Computed values

rigid-ion Morse (force field) gives Mg2TiSiO6 in R3 a shear modulus (Hill average) of 79.05 GPa, a Young's modulus (Hill average) of 206.4 GPa, an elastic constant C11 of 347.4 GPa, an elastic constant C12 of 148.1 GPa, an elastic constant C13 of 80.38 GPa and an elastic constant C33 of 299.0 GPa. PET-OMat-S+D3(BJ) (machine-learned potential) predicts that Sc2AlN3 in I4/mmm ((110) in-plane biaxial strain of +2.4%) has a lowest optical phonon at the zone centre (negative if imaginary) of -133.4 cm⁻¹. GW (G0W0@PBE) predicts that TlGaF4 in I-4m2 has a calculated smallest direct gap of 7.868 eV. PBEsol predicts that ordered AlAs0.5Sb0.5 in P-4m2 (remark: doubtful) has a static dielectric constant of 13. HSE06@PBE gives LaAgZnAs2 in P3m1 a calculated smallest direct gap of 0.671 eV. In the lab, AgGaSe2 (I-42d) shows a volume of 24.42 Å³/atom (diffraction). CHGNet 0.3.0 (machine-learned potential) predicts that chalcopyrite AgGaSe2 in I-42d has a volume of 26 Å³/atom. MACE-MPA-0 (machine-learned potential) gives PbTi2SnS6 in P4/mmm a volume of 21 Å³/atom. PBEsol gives TiMnSi2 in P21 (+1% uniaxial strain along [001], other dimensions held) a mean distance to the nearest neighbour of 2.369 Å, a shortest distance from Mn to its first shell of neighbours of 2.268 Å and a longest distance from Mn to its first shell of neighbours of 2.268 Å. PBE gives Ni2Cu2N in P4/mmm (under uniaxial strain of -0.8% in the [110] direction) (remark: doubtful) a density of states within about 0.2 eV of the Fermi level of 0.616 states/eV per atom and a spin polarisation near the Fermi level of -38.22 %. rev-vdW-DF2 predicts that ordered W0.25Mo0.75Te2 in Pmm2 has a longest distance from Mo to its first shell of neighbours of 2.734 Å. PBEsol gives ScBPAs in R3m a calculated band gap of 0.2 eV. SevenNet-0 (machine-learned potential) gives CoRhAl2 in P4/mmm a volume of 13 Å³/atom. PBE gives KZn2Ga2 in P4/nmm a density of states within about 0.2 eV of the Fermi level of 0.457 states/eV per atom. r2SCAN predicts that PbCd3Te4 in R3m has a hole mass (harmonic mean over directions) of 0.640 m_e. HSE06@PBE gives SnSi3CGe3 in Cm (remark: doubtful: the step to a band edge, which was taken from another method's bands, may not hold here) a calculated smallest direct gap of 0.502 eV. PBE+D3(BJ) predicts that zirconium(IV) iodide in P2/c (under uniaxial strain of +1.2% in the [100] direction) has a longest distance from Zr to its first shell of neighbours of 3.028 Å and a mean transverse strain of -0.301 %. PBEsol gives Fe2CoNiB4 in Pm ((010) in-plane biaxial strain of +2%) a magnetic moment of 0.2 μB/atom. r2SCAN predicts that NaLaTi2O6 in P4/mmm (+2% biaxial strain in the (110) plane) has a calculated band gap of 2.3 eV. HSE06 predicts that thortveitite-type manganous pyrophosphate in C2/m (+1% biaxial strain in (100), no Poisson relaxation) has a largest spin moment on one atom of 4.603 μB. optB88-vdW predicts that Zr2SSeTe2 in P3m1 has a formation energy of -1.3 eV/atom. LDA gives L10 NiFe (under uniaxial strain of +1.5% in the [001] direction) a calculated band gap of 0.0 eV. PBE+D3 predicts that CdZn2O3 in Cm (+3% [100] uniaxial strain, lateral dimensions fixed) has an energy relative to the unstrained cell of 5.805 meV/atom and a uniaxial stress, positive in tension of 4.491 GPa. PBE gives CdZnV2S7 in C2 (remark: doubtful) a hole mass (harmonic mean over directions) of 1.086 m_e. PET-OMAD-S (machine-learned potential) predicts that L12 LuAl3 in Pm-3m (+2% biaxial strain in the (001) plane) has an energy relative to the unstrained cell of 4.804 meV/atom and a mean in-plane stress, positive in tension of 2.372 GPa. PBEsol gives alpha-tungsten diphosphide (+2% biaxial strain in (100), no Poisson relaxation) a mean distance to the nearest neighbour of 2.404 Å, a shortest distance from P to its first shell of neighbours of 2.210 Å and a longest distance from P to its first shell of neighbours of 2.788 Å. PET-OMAD-S (machine-learned potential) predicts that ordered Ge0.75Si0.25 in P3m1 has a formation energy of 0.0 eV/atom. HSE06@PBE gives Sn2TeO5 in C2/c a calculated smallest direct gap of 2.230 eV. PBE predicts that a 2D sheet of ordered Sn0.5Ge0.5Se (+4.8% in-plane biaxial strain) (remark: doubtful) has an electron affinity of 3.8 eV. PBEsol predicts that Co6TiSiGe5 in P6mm (under uniaxial strain of +1.5% in the [0001] direction) has a magnetic moment of 0.0 μB/atom. Experimentally, HfZn2 (Fd-3m) has a volume of 16.34 Å³/atom (diffraction). PBEsol predicts that C15 HfZn2 has a volume of 16 Å³/atom. PET-OMat-S (machine-learned potential) gives Co10Rh5Ni in Pm a lowest optical phonon at the zone centre (negative if imaginary) of 97.54 cm⁻¹. PBE+D2 predicts that KSr2AsI2 in P-6m2 has a calculated smallest direct gap of 0.993 eV.